[revM06] chalcopyrite cadmium silicon arsenide [I-42d, #122], (100) plane strained biaxially by -1.5%: theoretical band gap = 2.88 eV [measured: unstrained CdSiAs2 (I-42d): band gap = 1.55 eV]
[DFT-r2SCAN] CdF₆Mo [R-3, #148], fixed ZnMoF₆ cell: net magnetic moment = 0.25 μB per atom
[DFT-PBEsol] Mn₃N [P-6m2, #187]: lattice constant a = 2.556 Å, lattice constant c = 6.328 Å, density = 8.294 g/cm³, mean distance to the nearest neighbour = 2.053 Å
[DFT-PBEsol] B4N2PAs [Cm]: density of states within about 0.2 eV of the Fermi level = 0.136 states/eV per atom
[DFT-r2SCAN] O₁₂Se₃W [C2, #5], +2% [001] uniaxial strain: volume = 9.8 Å³ per atom
[r2SCAN+SOC] Na2ThSb2 [P-3m1]: theoretical band gap = 1.01 eV
[DFT-PBEsol] Ta4V6GeSi [P-3m1], +2% biaxial strain in the (0001) plane, other dimensions held: density of states within about 0.4 eV of the Fermi level = 1.111 states/eV per atom, energy relative to the unstrained cell = 15.33 meV/atom, mean in-plane stress, positive in tension = 8.015 GPa
[MACE-MPA-0 (machine-learned potential)] DyIn₃Mg₂ [Cmmm, #65]: bulk modulus = 49 GPa
[PBEsol0] BeZn5Se2Te4 [P3m1]: theoretical smallest direct gap = 2.307 eV
[DFT-r2SCAN] Bi₂Hf₃VZr₃ [P-62m, #189]: formation energy = -0.26 eV per atom
[DFT-r2SCAN] NiP₃Si₂ [Cm, #8], ordered Imm2 structure: lattice constant a = 6.338 Å, lattice constant b = 11.07 Å, lattice constant c = 3.508 Å, density = 3.366 g/cm³, mean distance to the nearest neighbour = 2.206 Å
[DFT-HSE06] CuMnO₂ [P-1, #2], +1% [100] uniaxial strain: largest spin moment on one atom = 3.765 μB [measured: unstrained CuMnO2 (triclinic, magnetically ordered, P-1): ordered moment = 3.05 μB (powder, for Mn, earlier neutron diffraction)]
[DFT-PBE] Cr2Ni21B6 [Fm-3m]: largest spin moment on one atom = 2.640 μB
[DFT-PBEsol] niobium monosulfide (NbS) [Fm-3m, #225]: formation energy = -0.63 eV per atom
[DFT-HSE06] Fe₃Pt₈ [C2/m, #12]: formation energy = -0.42 eV per atom
[DFT-HSE06] AlAsGa₂N₂ [Imm2, #44]: theoretical band gap = 0.00 eV
[DFT-r2SCAN] Co₂Ni₂PdPt₅ [P2/m, #10], under uniaxial strain of +2% in the [100] direction, other dimensions fixed: density of states within about 0.2 eV of the Fermi level = 0.832 states/eV per atom, spin polarisation near the Fermi level = -50.64 %, largest spin moment on one atom = 2.241 μB, energy relative to the unstrained cell = 5.770 meV/atom, uniaxial stress, positive in tension = 6.589 GPa
[rVV10] C₂₀H₁₀N₄S₂ [P-1, #2], external pressure of 2 GPa (remark: without LO-TO splitting): highest zone-center phonon frequency = 3166 cm⁻¹
[DFT-r2SCAN] CuPt₅ [P4/mmm, #123]: bulk modulus = 252 GPa
[DFT-PBEsol] MgO₆SSr₂ [Fm-3m, #225]: formation energy = -2.32 eV per atom
[r2SCAN+D4] C₆H₅FN₂ [P-1, #2], external pressure of 1.5 GPa (remark: doubtful): hole mass (harmonic mean over directions) = 4.220 m_e
[DFT-r2SCAN] Bi₂ClLaO₄ [P4/mmm, #123], +1% (001) biaxial strain, out-of-plane dimension fixed: onset of strong absorption (10 per μm) = 3.737 eV, reflectance at 589 nm = 17.94 %, refractive index at 589 nm = 2.469, extinction coefficient at 589 nm = 0.040, refractive index at 193 nm = 2.424, extinction coefficient at 193 nm = 1.853
[rev-vdW-DF2] germanium monoselenide (GeSe) [P6₃/mmc, #194]: density of states within about 0.2 eV of the Fermi level = 0.157 states/eV per atom, mean Fermi velocity = 5.810 10⁵ m/s, energy relative to the Pmma structure = -39.94 meV/atom
[PBEsol+DMFT] W2Co3PtNi2 [Pmm2]: theoretical band gap = 0.00 eV